LaYO₂F₂ (P4mm) | r²SCAN | theoretical bandgap: 4.75 eV
Zn2SeTe (P3m1) | HISS+SOC | theoretical bandgap: 1.51 eV; vs experimental value: ZnSe0.5Te0.5 (alloy, F-43m): band gap 2.3 eV
TiP-type ZrAs, at 5 gigapascals | LDA | theoretical bandgap: 0.00 eV; vs experimental value: ZrAs (P63/mmc) at ambient pressure: band gap 0 eV (metallic, no gap)
Ba₂HfSe₄ (I4/mmm) | HSE06 | theoretical bandgap: 1.16 eV
ordered YAl₀.₅Ga₀.₅O₂S (I4mm) | RS-DDH | theoretical bandgap: 4.32 eV
Cu₂Al (P-3m1) | r2SCAN+SOC | theoretical bandgap: 0.00 eV
ordered Ga₁.₅Al₀.₅NSb (R3m) | r2SCAN+rVV10 | theoretical bandgap: 0.00 eV
Ba₂AlSi₃ (Imm2) | PBEsol+SOC | theoretical bandgap: 0.00 eV
C11b Cr₂Al (I4/mmm), +2% strain along the [100] axis, no transverse cell relaxation | LDA | theoretical bandgap: 0.00 eV
LiZrIrSi (F-43m) | DD-PBE0 | theoretical bandgap: 1.76 eV
AgCuCdSnS4 (I-4) | HSE06 | theoretical bandgap: 1.11 eV
PdSn2 (Pnnm) | HSEsol | theoretical bandgap: 0.00 eV; vs experimental value: PdSn2 (I41/acd): band gap 0 eV (a metal, no gap)